DFT (PBE) run on cubic ThRu (space group Pm-3m), (210)-oriented surface finished: surface energy = 0.98 J/m²
r2SCAN meta-GGA run on trigonal Pb3ZnGe5O14 (space group P321) finished: energy of formation = -1.67 eV per atom
r2SCAN meta-GGA run on tetragonal ZrPd8 (space group I4/mmm) finished: energy of formation = -0.44 eV per atom
PET-MAD corrected by r²SCAN, by classical dynamics run on TlBi2CuS4 (space group Cmc21) (remark: an upper limit) finished: log tracer diffusion coefficient of Cu (or its upper limit) at 600 K in the perfect crystal = -8.00 log₁₀ of cm²/s, log10 of Cu's ionic conductivity (or its upper limit) at 600 K in the perfect crystal, in dynamics under a potential corrected by DFT = -3.83 S/cm
DFT (PBEsol) run on GeSi (thickness 1.5 um, dopant conc. 1E+15 cm-3) finished: energy above the binaries = 14.4 meV per atom
DFT (PBE) run on SrIr2B2 (space group I4/mmm), (001) surface finished: surface energy = 1.01 J/m²
r2SCAN meta-GGA run on MgPd2Zn (space group Fm-3m) finished: net moment = 0.00 μB per atom
HSE06 hybrid DFT run on defect chalcopyrite cadmium gallium telluride finished: computed band gap = 2.01 eV
r²SCAN+rVV10 run on hexagonal indium(III) nitride finished: net moment = 0.00 μB per atom
r2SCAN meta-GGA run on K3Na(SO4)2 (space group P-3m1) finished: volume = 14.4 Å³ per atom [lab value: volume = 14.59 Å³/atom (diffraction)]
HSE06 hybrid DFT run on orthorhombic indium oxyfluoride (space group Fddd) finished: computed band gap = 3.11 eV
PBE run on Au/Ir(111) under +1% strain finished: d-band centre = -3.70 eV, lowest exchange energy with the second layer = 1.49 eV, overpotential of oxygen reduction = 0.747 V, dissolution potential = 1.60 V